1. B1 HfN, $\mathrm{Li_{Hf}}$, 12.5% Li: HSE06 hybrid DFT electronic DOS in a window of about ±0.4 eV centered on the Fermi energy 0.182 states/eV per atom
2. Zr$_6$AuGa (Pm$\bar{3}$, no. 200), $\mathrm{Al_{Ga}}$, 1 in 4: DFT (PBEsol) electronic DOS in a window of about ±0.4 eV centered on the Fermi energy 0.892 states/eV per atom
3. ZrPd$_2$Sb (P6$_3$/mmc, no. 194), $\mathrm{Ga_{Sb}}$, 1 in 8: r²SCAN+SOC electronic DOS in a window of about ±0.4 eV centered on the Fermi energy 0.508 states/eV per atom
4. Mg2NbIn (P4/mmm), neutral In vacancy, 32-atom cell: HSE06 hybrid DFT electronic DOS in a window of about ±0.4 eV centered on the Fermi energy 0.360 states/eV per atom
5. HfNb2V3N6 (P3m1), neutral Hf vacancy, 48-atom cell: OFR2 electronic DOS in a window of about ±0.4 eV centered on the Fermi energy 0.375 states/eV per atom
6. TiV$_5$Mo$_2$ (I4/mmm, no. 139): DFT-LDA electronic DOS in a window of about ±0.4 eV centered on the Fermi energy 1.451 states/eV per atom
7. Hf2TiTe6 (P-3m1): HISS electronic DOS in a window of about ±0.4 eV centered on the Fermi energy 0.146 states/eV per atom
8. Sr$_2$Mg$_2$Ag$_3$AuZn$_2$ (C2, no. 5): r2SCAN meta-GGA electronic DOS in a window of about ±0.4 eV centered on the Fermi energy 0.458 states/eV per atom
9. NaGdCoWO6 (P21): DFT (PBEsol) electronic DOS in a window of about ±0.4 eV centered on the Fermi energy 0.348 states/eV per atom, spin polarisation of the electronic states near the Fermi level -92.93 %, max. atomic spin moment m$_s$ 6.851 μ_B
10. TiPt2Cu (P4/mmm), Li substituting for Cu, 1 in 8: DFT (PBEsol) electronic DOS in a window of about ±0.4 eV centered on the Fermi energy 0.472 states/eV per atom
11. Ru$_2$RhAl$_3$ (P$\bar{3}$m1, no. 164), $\mathrm{V_{Ru}}^{0}$, 36-atom cell: r²SCAN+D3(BJ)-ATM electronic DOS in a window of about ±0.4 eV centered on the Fermi energy 0.441 states/eV per atom
12. CoCuIn$_2$ (P6/mmm, no. 191), $\mathrm{Al_{In}}$ (next to 3 Co, 3 Cu and 3 In), 1 in 18: r2SCAN meta-GGA electronic DOS in a window of about ±0.4 eV centered on the Fermi energy 0.364 states/eV per atom, spin polarisation of the electronic states near the Fermi level -26.53 %, total magnetic moment per cell 13.01 μ_B, max. atomic spin moment m$_s$ 1.638 μ_B
13. Cu3Au-type Pt$_3$In, $\mathrm{Pb_{In}}$, 12.5% Pb: DFT (PBEsol) electronic DOS in a window of about ±0.4 eV centered on the Fermi energy 0.658 states/eV per atom
14. L21 TaCo$_2$Al: r2SCAN meta-GGA electronic DOS in a window of about ±0.4 eV centered on the Fermi energy 0.209 states/eV per atom, max. atomic spin moment m$_s$ 1.171 μ_B [experimental value: ordered moment = 0.75 μB (for Co)]
15. Ti4GeSi (P4/mcc): N12 electronic DOS in a window of about ±0.4 eV centered on the Fermi energy 0.757 states/eV per atom
16. BaAg$_2$InSe$_4$ (I$\bar{4}$2m, no. 121), $\mathrm{V_{Se}}^{0}$, 32-atom cell: HSE12s electronic DOS in a window of about ±0.4 eV centered on the Fermi energy 0.185 states/eV per atom
17. TaW4S9Te (R3m), neutral F interstitial, 45-atom cell: rVV10 (remark: doubtful: the cells may differ in a second way, such as a distortion that only some of them made, so their differences needn't come from the stated change) electronic DOS in a window of about ±0.4 eV centered on the Fermi energy 0.210 states/eV per atom
18. Co$_2$NiCu (P3m1, no. 156), $\mathrm{V_{Cu}}^{0}$, 36-atom cell: DFT (PBEsol) electronic DOS in a window of about ±0.4 eV centered on the Fermi energy 0.915 states/eV per atom, spin polarisation of the electronic states near the Fermi level -53.91 %, max. atomic spin moment m$_s$ 1.675 μ_B
19. SnSi$_7$ (P2$_1$/m, no. 11), $\mathrm{Al_{Sn}}$, 12.5% Al: HSE06 hybrid DFT electronic DOS in a window of about ±0.4 eV centered on the Fermi energy 0.086 states/eV per atom
20. Ni6MnFe5 (Cm): r2SCAN meta-GGA electronic DOS in a window of about ±0.4 eV centered on the Fermi energy 0.761 states/eV per atom, spin polarisation of the electronic states near the Fermi level -60.82 %, max. atomic spin moment m$_s$ 3.558 μ_B
21. Y$_3$Rh$_2$NiIn$_3$ (P31m, no. 157), $\mathrm{Sc_{Y}}$, 1 in 9: HSE06 hybrid DFT electronic DOS in a window of about ±0.4 eV centered on the Fermi energy 0.506 states/eV per atom
22. Cu$_4$ZnSn (F$\bar{4}$3m, no. 216), $\mathrm{Cd_{Sn}}$, 1 in 4: DFT (PBEsol) electronic DOS in a window of about ±0.4 eV centered on the Fermi energy 0.353 states/eV per atom
23. SrAuSi (P63/mmc), neutral Si-on-Au antisite, 24-atom cell: r2SCAN meta-GGA (remark: doubtful) electronic DOS in a window of about ±0.4 eV centered on the Fermi energy 0.385 states/eV per atom
24. CaMgY$_2$ (P4mm, no. 99), $\mathrm{Cd_{Ca}}$, 1 in 8: DFT (PBEsol) electronic DOS in a window of about ±0.4 eV centered on the Fermi energy 1.217 states/eV per atom